DFT results

## magnesium nickel nitride MgNiN (space group P4/mmm), (110) face, 13.2 Å film
r²SCAN results
remark: doubtful
work function: 4.11 eV

## Pt5Cu4 intermetallic (space group I4/mmm)
WC results
D(E) averaged from about 0.2 eV below to about 0.2 eV above E_F: 0.945 states/eV per atom

## yttrium aluminum indium nitride YAl2InN4 (space group P2/m)
r²SCAN results
atomic volume: 10.9 Å^3/atom

## BaBePH(11-20) surface (space group P3m1), 17.9 Å film
HSE results
valence band maximum below the vacuum level: 4.06 eV

## RhPd4Zn5 intermetallic (space group P4/mmm), (101) face, 8.9 Å film
HISS results
work function: 4.22 eV

## Pt5NiCu6 intermetallic (space group Immm)
EAM (force field) results
VRH shear modulus G: 48.65 GPa
isotropic Young's modulus in the Voigt–Reuss–Hill (VRH) scheme: 133.9 GPa
Poisson's ratio (Voigt–Reuss–Hill average): 0.376
longitudinal wave velocity of the polycrystalline aggregate: 3.946 km/s
transverse acoustic velocity v_T in polycrystalline form: 1.756 km/s
Debye temperature Θ_D from the average sound velocity: 254.8 K

## Sc2FeAg (space group P4/mmm), (110) surface, 4.4 Å film
HISS+SOC results
remark: doubtful: it includes the strain energy of another functional's geometry
surface energy per unit area: 1.69 J m-2

## MgLa2 intermetallic (space group P4/mmm), (110) face, 10.6 Å film
r²SCAN+SOC results
remark: doubtful: it includes the strain energy of another functional's geometry
surface energy per unit area: 0.77 J m-2

## Hf3RhCo2 intermetallic (space group P4/mmm)
N12 results
computed VBM–CBM gap: 0.00 eV

## ordered MgTa2Se1.5S2.5 (space group Pm)
HSE results
remark: doubtful: it includes the strain energy of another functional's geometry
E_mix (ref. MgTa2S4 and MgTa2Se4, both Pnnm): 7.660 meV atom⁻¹

## ordered Mg0.2Zn0.8O(010) surface (space group Immm), 6.4 Å film
HISS results
computed E_g^dir: 3.650 eV
lab value: Mg0.2Zn0.8O (alloy, Fm-3m): smallest direct gap = 4.73 eV (film, abstract says band gap)

## calcium aluminum bismuth oxide Ca2AlBiO6 (space group P2_1/c)
r²SCAN+D3(BJ)-ATM results
effective mass of electrons: 0.69 m₀

## Ca4Mg2Pd5AuAs8 (space group P-42m), far pair
HSE results
remark: doubtful: it includes the strain energy of another functional's geometry
energy change ΔE on forming the pair from isolated defects: 0.035 eV

## Mg2HfGeO6 (space group R3)
TM results
remark: doubtful: the cell isn't fully relaxed
atomic volume: 10.5 Å^3/atom

## niobium diarsenide (space group C2/m)
r²SCAN results
shortest interatomic distance: 2.446 Å

## Rb2TiBr4I2 (space group C2/m), (010) surface, 11.2 Å film
AM05 results
remark: doubtful: it includes the strain energy of another functional's geometry
surface energy per unit area: 0.08 J m-2

## Pt12AgZn3 intermetallic (space group P4/mmm), neutral Pt vacancy (site 3 of 5), 32-atom cell, from the pure elements
TM results
remark: doubtful: it includes the strain energy of another functional's geometry
formation energy: 1.85 eV

## Sc2RuPd intermetallic (space group P4/mmm), (110) face, 6.8 Å film
GGA-PBEsol results
work function: 4.13 eV

## Ni3CuAl2 intermetallic (space group Cmmm)
vdW-DF2 results
D(E) averaged from about 0.4 eV below to about 0.4 eV above E_F: 0.459 states/eV per atom

## TaW2Mo4 intermetallic (space group I4mm), neutral W-on-Ta antisite, 35-atom cell, from the pure elements
rev-vdW-DF2 results
remark: doubtful: it includes the strain energy of another functional's geometry
formation energy: 0.44 eV

## Ta3VCr7Al (space group P3m1), neutral Cr vacancy (site 1 of 3), 36-atom cell
HSE results
D(E) averaged from about 0.4 eV below to about 0.4 eV above E_F: 0.524 states/eV per atom

## copper manganese gallium selenide Cu2MnGaSe4 (space group I-42m)
GGA-PBEsol results
length of lattice vector a: 5.565 Å
c: 11.00 Å

## hafnium vanadium nitride HfV3N4 (space group Pm-3m)
DFT-LDA results
remark: doubtful: it includes the strain energy of another functional's geometry
formation energy: -1.50 eV/atom

## ordered In0.6Al0.4As0.4Sb0.6 (space group Cm), Hg dopant on an Al site (site 2 of 2), 1 in 6
TPSS results
remark: doubtful: it includes the strain energy of another functional's geometry
substitutional energy: 0.67 eV